Simulation summary

Q: What does WC give for B1 ZrC?
A: The density of states within about 0.2 eV of the Fermi level is 0.155 states/eV per atom and the mean Fermi velocity is 5.571 10⁵ m/s.

Q: What does PW91 give for an isolated sheet of tungstenite (WS2) (space group P6_3/mmc) (1 monolayer)?
A: The electron affinity is 3.85 eV.
In the lab, WS2 (R3m) shows an electron affinity of 3.62 eV (film, 1 layer, inverse photoemission with UPS).

Task: estimate the PBEsol result for In4Ag3CuS8 (space group Pm).
Answer: mean distance from Ag to its 4 nearest neighbours 2.482 Å and mean distance from Cu to its 4 nearest neighbours 2.306 Å

Q: What does r2SCAN give for a sheet of rhombohedral graphite (C) (space group R-3m) (2 layers) (remark: doubtful)?
A: The work function is 4.34 eV.
In the lab, C (graphene monolayer, P63/mmc) shows a work function of 4.4 eV (monolayer, UPS).